Calculated properties

Compound  Space group  Case  Theory  Remark  Result  experiment
hexagonal MgN2Re  P6_3/mmc  (11-20) slab, film 4.3 angstroms in thickness  DFT-PBEsol  -  calculated electronic band gap 0.0 eV  -
NaCl-type lutetium monosulfide  -  (001) slab, film 21.2 angstroms in thickness  DFT-PBEsol  -  surface energy per unit area 0.7 J/m²  -
monoclinic IrNi3Si4  Pm  neutral interstitial Ir (Ir_i), relative to the pure elements, supercell of 32 atoms  PET-OMAD-S (machine-learned potential)  -  formation energy 2.1 eV  -
trigonal CMoNTa  P3m1  neutral vacant N site (VN), relative to the pure elements, supercell of 36 atoms  DFT-PBE  -  formation energy 2.8 eV  -
orthorhombic Mo2N2RuTi  Imm2  W substitutional on Mo (WMo) (site 2 of 2), doped with 10% tungsten  DFT-PBEsol  -  mean density of states in a window of roughly ±0.4 eV centred on E_F 0.562 states/eV per atom  -
tetragonal cadmium chromium selenide  I4_1/amd  Cl substitutional on Se (ClSe), 1 out of 16  RPBE  doubtful: the moment doesn't fit the electron count, so bands are partly filled on this k-mesh  net spin magnetic moment per cell 24.89 μB; largest single-site spin moment (m_max) 3.402 μB  -
trigonal Al2GaN3  P3m1  Mg substitutional on Al (MgAl) (site 1 of 4), doped with 8.33% magnesium  DFT-PBE  -  lattice constant a 3.172 Å; unit-cell parameter c 15.34 Å; average nearest-neighbor distance at the 4-coordinate dopant site 2.065 Å; volumetric strain based on volume per atom 1.189 %  -
orthorhombic TiW  Cmmm  (100) slab, film 7.8 angstroms in thickness  MACE-MPA-0 (machine-learned potential)  -  surface energy per unit area 2.5 J/m²  -
ε-Ti2N  P42/mnm  -  PET-MAD-S 1.6 (machine-learned potential)  -  E_f -1.5 eV atom⁻¹  formation enthalpy = -397.4 kJ/mol (handbook value quoted as experimental)
trigonal Al3AsSb2  P3m1  Ge substitutional on Al (GeAl) (next to 1 As and 3 Sb), 1 out of 12  DFT-HSE06  doubtful: differences from other cells or methods may come from unequal k-meshes, smearings or other settings  net spin magnetic moment per cell 0.000 μB; largest single-site spin moment (m_max) 0.000 μB  -
trigonal ordered MoS1.25Te0.75  P3m1  neutral vacant Mo site (VMo) (site 1 of 4), calculated in a cell of 36 atoms  DFT (LDA)  doubtful  net spin magnetic moment per cell 0.361 μB; largest single-site spin moment (m_max) 0.058 μB  -
orthorhombic AsGa2In2N3  Fmm2  -  PET-OMAD-S (machine-learned potential)  -  Voigt–Reuss–Hill shear modulus 52.97 GPa; E_VRH 138.1 GPa; highest Γ-point phonon frequency of the simulation cell 557.2 1/cm; ΔE_mix vs. P-4m2 InGaAs2 and P-4m2 InGaN2 156.3 meV atom⁻¹  -
MoPt2-type Ni2V  -  (001) slab, film 15.0 angstroms in thickness  PET-OMat-S (machine-learned potential)  -  surface energy per unit area 2.5 J/m²  -
Ge5Si7  R3  -  DFT-PBEsol  -  lattice constant a 6.753 Å; unit-cell parameter c 19.31 Å  -
AlInO3  P63/mmc  (10-10) surface, 11.3 Å film  DFT-r2SCAN  -  E_vac − E_VBM 5.7 eV  -
rhombohedral sodium yttrium sulfide  R-3m  (11-20) slab, film 8.0 angstroms in thickness  DFT-PBE  -  surface energy per unit area 0.8 J/m²  -
cubic BTO  Pm-3m  neutral vacant O site (VO), relative to the pure elements, supercell of 35 atoms  MACE-MPA-0 (machine-learned potential)  -  formation energy 4.4 eV  -
orthorhombic B2FeNi  Pmn2_1  (100) slab, film 6.1 angstroms in thickness  DFT-PBEsol  doubtful  surface energy per unit area 3.4 J/m²  -
TiZrPTe2  R3m  -  DFT (LDA)  -  E_f -1.1 eV atom⁻¹  -
monoclinic silver(II,III) oxide  P2_1/c  -  DFT (LDA)  -  calculated electronic band gap 0.0 eV  -
gallium(II) sulfide  -  nanosheet  PBE+D3  -  E_vac − E_VBM 6.3 eV  -
AlGa10InSe2Te10  -  nanosheet  DFT-PBE  doubtful  conduction band minimum below the vacuum level 3.9 eV  -
MoSTe  -  Sb substitutional on Te (SbTe) in a sheet, doped with 8.33% antimony  DFT-PBE  -  vertical height h between the lowest and highest atoms 3.420 Å; average nearest-neighbor distance at the 3-coordinate dopant site 2.789 Å; relative change in area per atom 0.595 %  -
monoclinic ordered MoSe1.25S0.75  Cm  nanosheet, 2 layers thick  PBE+D3(BJ)  -  energy of cleavage 0.6 J/m²  -
corundum-type In2O3  R-3c  (0001) surface, 7.4 Å film  DFT-r2SCAN  -  surface energy per unit area 1.3 J/m²  -
mohite (dicopper tin trisulfide)  -  (010) slab, film 11.4 angstroms in thickness  DFT-HSE06  -  E_vac − E_VBM 5.6 eV  Cu2SnS3 (Cc): ionisation energy = 5.18 eV (powder, photoemission yield spectroscopy)
NaCl-type barium selenide  -  -  SevenNet-l3i5 (machine-learned potential)  -  volume per atom 37 Å³ per atom  volume = 35.94 Å³/atom (diffraction)
Al5Cu  -  (001) surface slab, film thickness ~13 Å, {111}-oriented with respect to the parent cubic axes, Pt in place of the outermost Al  DFT-PBEsol  doubtful  mean density of states in a window of roughly ±0.2 eV centred on E_F 0.290 states/eV per atom  -
CuPt-ordered In0.5Ga0.5Sb  -  (11-20) slab, film 6.8 angstroms in thickness  DFT-r2SCAN  -  conduction band minimum below the vacuum level 4.5 eV  -
trigonal AlAs2Ga2Sb  P3m1  (11-20) slab, film 6.3 angstroms in thickness  DFT-PBE  -  calculated electronic band gap 0.3 eV  -
orthorhombic ordered Sn0.5Ge0.5O2  Cmmm  (010) slab, film 13.1 angstroms in thickness  DFT-PBE  -  conduction band minimum below the vacuum level 6.8 eV  -
orthorhombic Al2As3BiGa2  Fmm2  -  PET-OMat-S (machine-learned potential)  -  bulk modulus 53 GPa  -